Calculated properties

I1 Sc1 Te1 in Pmmn, orthorhombic; r2SCAN+D4; E_form: -1.4 eV atom⁻¹
H1 Se1 Y1 in P-6m2, hexagonal; DFT (r2SCAN); calculated band gap: 2.1 eV
lithiowodginite (LiTa3O8); hybrid DFT (HSE06); average volume per atom: 11 Å3/atom [experiment: volume 11.41 Å³/atom (diffraction)]
Cd1 Cs1 Sb1 Te3 in Cmcm, orthorhombic; DFT (r2SCAN); net magnetic moment μ: 0.0 μB/atom
In4SeS3 in Pmn21; HSE06 with spin-orbit coupling where it matters, at 300 K; HSE06 electron DOS mass: 0.50 m₀
Y2AsN3 in Cm; HSE06 with spin-orbit coupling where it matters, at 300 K; HSE06 density-of-states hole mass m_dh: 2.05 m₀
LaP (lanthanum monophosphide) in P63/mmc, hexagonal; DFT (r2SCAN); E_form: -1.7 eV atom⁻¹ [experiment: LaP (NaCl type, Fm-3m): formation enthalpy -72.2 kcal/mol, or -1.57 eV/atom]
Ag1 Cd1 Sb1 Se4 in I-4, tetragonal, (211)-oriented surface; r2SCAN+rVV10; surface energy: 0.4 J/m^2
BaCaTaN3 in C2/c; DFT (r2SCAN); ρ: 6.77 g/cm3; E_compound − E_competing phases: -7 meV/atom; crystal binding energy relative to isolated atoms: 5.81 eV atom⁻¹
NOF3 in Cc, (100) surface; r2SCAN+rVV10; surface energy: 0.1 J/m^2
Li1 Sb1 Sn1 in P4/nmm, tetragonal, (211)-oriented surface; DFT (r2SCAN); surface energy: 0.4 J/m^2
B2 Co2 Dy1 in I4/mmm, tetragonal, (105)-oriented surface, no spin; DFT (r2SCAN); surface energy: 2.3 J/m^2
Be1 Li6 O4 in C2/c, monoclinic, (31-2)-oriented surface; DFT (r2SCAN); surface energy: 0.5 J/m^2
In1 Se1 Te1 Y1 in R3m, rhombohedral; DFT (r2SCAN); average volume per atom: 31 Å3/atom
BaScSnWO5N in Cm; DFT (r2SCAN); average volume per atom: 14 Å3/atom
Ga1 Mg2 in Pnma, orthorhombic; DFT (r2SCAN); E_form: -0.1 eV atom⁻¹ [experiment: Ga1 Mg2 (P-62c): formation enthalpy -35.1 kJ/mol (referred to solid Mg and solid Ga)]